DFT results

Calculations on neutral lithium at an interstitial site in trigermanium tetranitride [P31c, trigonal] (Ge-rich environment, 28 atoms per supercell) with r²SCAN (remark: doubtful: it includes the strain energy of another functional's geometry) yield a formation energy of 0.31 eV.
With GGA-PBE, we obtain for CoFe₂(100) surface [Fmmm, orthorhombic] (5.7-Å-thick slab) a calculated bandgap energy of 0.00 eV.
When CdS (wurtzite, P63mc) is measured, the electron affinity is 4.73 eV. Calculations on cadmium(II) sulfide(10-10) surface [P6₃mc, hexagonal] (10.9-Å-thick slab) with TPSS yield an electron affinity of 4.44 eV.
With DFT-LDA, we obtain for Ge4AsS2Cl [Pm] a volume per atom of 20.4 Å³ per atom.
With GGA-PBEsol, we obtain for the (010) surface of TaNbO5 [P21/m] (7.7 Å film) a surface energy per unit area of 0.68 J m⁻².
In the lab, the (110) surface of InP (F-43m) shows an ionisation energy of 5.85 eV ((110) face, photoemission). With PBE+D4, we obtain for indium monophosphide(110) surface (10.4-Å-thick slab) an ionization potential (IP) of 5.30 eV.
With r²SCAN, we obtain for nitrogen replacing oxygen in tetragonal hafnium dioxide (1/16 substitution) (remark: doubtful) a largest local spin magnetic moment μ_spin of 0.497 Bohr magnetons.
Calculations on the (111) surface of fluorite-type CoSi2 [Fm-3m] (12.3 Å film) with SevenNet-l3i5 (machine-learned potential) yield a surface energy per unit area of 1.34 J m⁻².
With GGA-PBEsol, we obtain for a neutral tellurium-on-gallium antisite defect in rock-salt gallium monotelluride (Ga-rich environment, 32 atoms per supercell) (remark: doubtful) a formation energy of 1.22 eV.
With SevenNet-0 (machine-learned potential), we obtain for scandium orthoaluminate(11-20) surface [R3c, rhombohedral] (10.2-Å-thick slab) a surface energy per unit area of 1.40 J m⁻².
Calculations on a two-dimensional crystal of MoW₃Te₇Se [Pm, monoclinic] (1-layer-thick film) with GGA-PBE yield an electronic density of states near the Fermi level (within about 0.2 eV) of 0.229 states/eV per atom.
With GGA-PBEsol, we obtain for a neutral oxygen vacancy defect (site 1 of 6) in Zn₂CdMg₃O₆ [P1, triclinic] (24 atoms/cell) a calculated width of the largest electronic gap close to EF of 1.009 eV and a calculated energy gap between occupied and unoccupied states of 1.009 eV.
Calculations on a two-dimensional crystal of Bi₂Sb₂SeS₃Te₂ with GGA-PBE yield a calculated bandgap energy of 1.09 eV.
Experimentally, MoS2 (P63/mmc) has an electron affinity of 4 eV. With revPBE, we obtain for a two-dimensional crystal of 3R-molybdenum(IV) sulfide (N = 2 layers) (remark: doubtful) an electron affinity of 4.11 eV.
With PBE0, we obtain for Pb substituting for Ga (site 2 of 2) in Lu3GaO6 [R-3] (1 in 4) a calculated energy gap between occupied and unoccupied states of 1.796 eV, a total spin magnetic moment of the cell of 1 Bohr magnetons and a largest local spin magnetic moment μ_spin of 0.175 Bohr magnetons.
Experiment gives MoSSe (Janus 1H monolayer, P3m1) an optical gap of 1.75 eV (monolayer, 77 K, photoluminescence). With PBE+D3(BJ), we obtain for MoSSe [Cm, monoclinic] a calculated bandgap energy of 0.73 eV.
Calculations on Pb substituting for Ga (site 1 of 2) in Ga2AlAs3 [P3m1] (1 in 8) with MACE-MPA-0 (machine-learned potential) yield a substitutional energy of 1.46 eV.
In experiments on bulk Ga0.5In0.5P (alloy, F-43m), the band gap is 1.9 eV (298 K, direct, random alloy (disordered Ga/In)). With HSE06@PBE, we obtain for GaInP₂(11-20) surface [P3m1, trigonal] (6.1-Å-thick slab) a calculated minimum direct band gap of 2.107 eV.
With r²SCAN, we obtain for nitrogen replacing carbon in AlWNbC [P-6m2, hexagonal] (1/8 substitution) (remark: doubtful: it includes the strain energy of another functional's geometry) a substitutional energy of -0.19 eV.
Calculations on Cd₃TeSSe [Cm, monoclinic] with PBE+D3 (remark: doubtful: it includes the strain energy of another functional's geometry) yield a mixing enthalpy with respect to Cm Cd₃S₂Se and Cm Cd₃Te₂Se of 9.756 meV/atom.
With HSE06@PBE, we obtain for GeSiO₄(110) surface [C222₁, orthorhombic] (5.1-Å-thick slab) an ionization potential (IP) of 9.82 eV.
With PBE+D3, we obtain for a two-dimensional crystal of bismuth trisulfide [R-3m, rhombohedral] (1-layer-thick film) an electron affinity of 5.58 eV.
Calculations on nitrogen replacing sulfur (4-fold site) in covellite cupric sulfide (5.56% N doping) with GGA-PBEsol yield an a of 3.702 Å, a unit-cell edge length c of 16.08 Å, a mean dopant–neighbour distance over the 4 closest atoms of 1.896 Å and an atomic volume change ΔΩ/Ω0 of -2.846 %.
Experimentally, bulk SiC (3C, F-43m) has a smallest direct gap of 6.0 eV (298 K). With HSE06+D3(BJ), we obtain for 3C-carborundum(110) surface [F-43m, cubic] (slab thickness 15.4 Å, H-passivated) a calculated minimum direct band gap of 2.628 eV.
As measured, ZrTiO4 (alloy, Pbcn) has a formation enthalpy of -2024 kJ/mol (298 K, oxide-melt solution calorimetry). Calculations on zirconium titanate [Pmn2₁, orthorhombic] with GGA-PBEsol yield an E_form of -3.19 eV atom⁻¹.
Calculations on Pt₅Pd₃Se₈ [P1, triclinic] with GGA-PBEsol yield a volume per atom of 19.5 Å³ per atom.
With PBE+D3(BJ), we obtain for a neutral selenium vacancy defect (next to 3 Nb) in MoNbS₂Se₂ [P3m1, trigonal] (24 atoms/cell) (remark: doubtful) an electronic density of states near the Fermi level (within about 0.4 eV) of 0.260 states/eV per atom.
Calculations on chlorine replacing sulfur (site 4 of 5) in ZrHf₂S₅Se [P3m1, trigonal] (1/20 substitution) with PBE+D3(BJ) yield an a of 3.619 Å, a unit-cell edge length c of 17.45 Å, a mean dopant–neighbour distance over the 3 closest atoms of 2.645 Å and an atomic volume change ΔΩ/Ω0 of -0.239 %.
Calculations on the (001) surface of YNbO4 [P21] (5.3 Å film) with GGA-PBEsol yield a mean NN distance of 2.012 Å, a film thickness (nucleus to nucleus) of 4.285 Å and a shortest nearest-neighbor distance of 1.939 Å.
Calculations on hafnium replacing tantalum in tantalum(V) oxide [Pbam, orthorhombic] (1/8 substitution) with GGA-PBEsol (remark: doubtful) yield a total spin magnetic moment of the cell of 0.407 Bohr magnetons and a largest local spin magnetic moment μ_spin of 0.042 Bohr magnetons.
Calculations on Bi substituting for Pb in PbMgSeTe [R3m] (1 in 7) with GGA-PBEsol yield a calculated width of the largest electronic gap close to EF of 0.414 eV and a calculated energy gap between occupied and unoccupied states of 0.000 eV.
Calculations on the (001) surface plane of erlichmanite (osmium(IV) sulfide) (5.7-Å-thick slab) with GGA-PBE yield a mean NN distance of 2.284 Å, a film thickness (nucleus to nucleus) of 4.120 Å and a shortest nearest-neighbor distance of 2.268 Å.